Calculated properties

DFT-r2SCAN gives MnCu$_{12}$Ga$_3$ (P4/mmm, tetragonal) a net moment of 0.00 μB per atom. DFT-r2SCAN gives CaAg$_2$Zn$_3$ (Cmmm, orthorhombic) a net moment of 0.00 μB per atom. r2SCAN+rVV10 gives Ba$_2$Ca$_2$Bi$_2$S (I4/mmm, tetragonal) a net moment of 0.00 μB per atom. DFT-r2SCAN gives kingstonite (Rh3S4) (C2/m) a net moment of 0.00 μB per atom. DFT-HSE06 predicts that Al$_3$BC (P6$_3$/mmc, hexagonal) has a net moment of 0.00 μB per atom. DFT-r2SCAN predicts that Y$_{20}$Si$_{11}$Sb (Amm2, orthorhombic) has a net moment of 0.00 μB per atom. DFT-r2SCAN predicts that β-Mn-type Mo$_3$Al$_2$C has a net moment of 0.00 μB per atom. DFT-PBEsol gives alpha-hafnium metal a net moment of 0.00 μB per atom. DFT-r2SCAN gives Al$_{32}$AsN$_{31}$ (P-43m, cubic) a net moment of 0.00 μB per atom. DFT-r2SCAN predicts that Y$_4$GaN$_3$ (P6$_3$/mmc, hexagonal) has a net moment of 0.00 μB per atom. DFT-r2SCAN predicts that perovskite barium uranate(IV) (Pnma, orthorhombic) (remark: the magnetic order is undecided) has a net moment of 0.40 μB per atom. DFT-r2SCAN predicts that Ta$_5$As$_4$ (I4/m, tetragonal) has a net moment of 0.00 μB per atom. DFT-r2SCAN predicts that CaAgGe (C2/m, monoclinic) has a net moment of 0.00 μB per atom. DFT-r2SCAN predicts that YMnSn$_2$ (C2/m, monoclinic) has a net moment of 0.00 μB per atom. DFT-HSE06 predicts that La$_2$NiMnO$_6$ (lanthanum nickel manganese oxide) (P2$_1$/c, monoclinic) has a net moment of 0.50 μB per atom. In the lab, it shows a saturation moment per atom of 0.42 μB (polycrystal, magnetization at 5 K). DFT-r2SCAN predicts that InTa$_3$O$_9$ (P2$_1$/m, monoclinic) has a net moment of 0.00 μB per atom. r2SCAN0 gives SrNiZr$_7$O$_{16}$ (P1, triclinic) (remark: the magnetic order is undecided) a net moment of 0.08 μB per atom. r2SCAN+rVV10 predicts that perovskite sodium metaantimonate has a net moment of 0.00 μB per atom. rev-vdW-DF2 gives 1T-ZrSe2 (P-3m1) a net moment of 0.00 μB per atom. r2SCAN+rVV10 gives double perovskite Sr$_2$CdTeO$_6$ a net moment of 0.00 μB per atom. DFT-r2SCAN gives Sr$_3$Rh$_4$Sn$_4$ (I-43m, cubic) a net moment of 0.00 μB per atom. DFT-r2SCAN predicts that Rb$_2$CaH$_4$ (I4/mmm, tetragonal) has a net moment of 0.00 μB per atom. DFT-HSE06 predicts that SiB3 (Imma) has a net moment of 0.00 μB per atom. DFT-r2SCAN predicts that AcIr2In2 (P4/nmm) has a net moment of 0.00 μB per atom. r2SCAN+rVV10 predicts that KAsBr4 (C2/c) has a net moment of 0.00 μB per atom. DFT-r2SCAN gives DyMgAg (P-62m, hexagonal) (remark: 4f moments left out) a net moment of 0.00 μB per atom. r2SCAN+rVV10 predicts that calcium-ferrite-type CaGa$_2$O$_4$ (Pnma, orthorhombic) has a net moment of 0.00 μB per atom. DFT-PBEsol gives Y$_{15}$ScAu$_{16}$ (Fm-3m, cubic) a net moment of 0.00 μB per atom. DFT-PBEsol predicts that W$_2$N (ditungsten nitride) (P6$_3$/mmc, hexagonal) has a net moment of 0.00 μB per atom. r2SCAN+rVV10 predicts that Cs$_2$MnBr$_5$ (P4/mmm, tetragonal) has a net moment of 0.00 μB per atom. DFT-r2SCAN predicts that Ti$_2$NbO$_5$ (C2/m, monoclinic) has a net moment of 0.00 μB per atom. DFT-r2SCAN gives Ba7Sr8Ge(O2)16 (P1) a net moment of 0.00 μB per atom.